Simulation summary

* rhombohedral BaYbAsBr (No. 160): r²SCAN+rVV10 volume 31 Å³/atom
* monoclinic Y4RhTe2Se (No. 10): r²SCAN+rVV10 volume 27 Å³/atom
* tetragonal Pd5CuAs (No. 123): r2SCAN meta-GGA volume 15 Å³/atom
* monoclinic Zn2MnI6 (No. 12): r²SCAN+U+rVV10 volume 36 Å³/atom
* cubic NaLiBaSn (No. 216): r2SCAN meta-GGA volume 28 Å³/atom
* hexagonal Nb3WS6 (No. 182): r2SCAN meta-GGA volume 18 Å³/atom
* Ba5Au2Sb (I4/mcm): r2SCAN meta-GGA volume 39 Å³/atom
* TlH2PO4 (P-1): r2SCAN meta-GGA volume 13 Å³/atom [experiment: volume = 12.98 Å³/atom (180 K, diffraction)]
* Ba2AgGa3Ge4 (P-4m2): r2SCAN meta-GGA volume 23 Å³/atom
* monoclinic Ca2Pt2Ga3Ge (No. 8): r2SCAN meta-GGA volume 19 Å³/atom
* C4H10N4Si (P21): r²SCAN+rVV10 volume 10 Å³/atom [experiment: volume = 10.52 Å³/atom (133 K, diffraction)]
* rhombohedral Sc2N (No. 166): r2SCAN meta-GGA volume 16 Å³/atom
* La2Pd4InAs3 (P-4m2): r2SCAN meta-GGA volume 20 Å³/atom
* monoclinic K3Ta2MoO9 (No. 12): r²SCAN+U volume 13 Å³/atom
* monoclinic Hg3O2F2 (No. 14): r2SCAN meta-GGA volume 16 Å³/atom
* triclinic ReBr2Cl3 (No. 2): r²SCAN+rVV10 volume 26 Å³/atom
* InGaSb2 (I-42d): r²SCAN+rVV10 volume 31 Å³/atom
* cubic ZnPuF6 (No. 225): r2SCAN meta-GGA volume 18 Å³/atom
* tetragonal Ba2YUO6 (No. 87): r²SCAN+U volume 16 Å³/atom
* HfTi5N4 (C2/m): r2SCAN meta-GGA volume 12 Å³/atom
* orthorhombic RbNiPu2Se4 (No. 63): r²SCAN+rVV10 volume 27 Å³/atom
* rhombohedral Am6VO12 (No. 148): r2SCAN meta-GGA volume 14 Å³/atom
* layered Cs3Sb2I9: r²SCAN+rVV10 volume 45 Å³/atom [experiment: volume = 45.73 Å³/atom (diffraction)]
* rhombohedral Lu(OH)3 (No. 148): r2SCAN meta-GGA volume 10 Å³/atom
* orthorhombic Sc3PtC (No. 74): r2SCAN meta-GGA volume 17 Å³/atom
* monoclinic Na2Cu2MnSe4 (No. 12): r2SCAN meta-GGA volume 20 Å³/atom
* rhombohedral Mn3Ni4Sn (No. 166): r2SCAN meta-GGA volume 13 Å³/atom
* monoclinic C2H10Li2N2O8S2 (No. 15): r²SCAN+rVV10 volume 8 Å³/atom [experiment: volume = 8.79 Å³/atom (293 K, diffraction)]
* orthorhombic LaIrPd (No. 74): r2SCAN meta-GGA volume 19 Å³/atom
* trigonal Th2CF2 (No. 164): r2SCAN meta-GGA volume 17 Å³/atom
* monoclinic Zr4VSe8 (No. 12): r2SCAN meta-GGA volume 24 Å³/atom
* orthorhombic LaPtAg2 (No. 63): r2SCAN meta-GGA volume 22 Å³/atom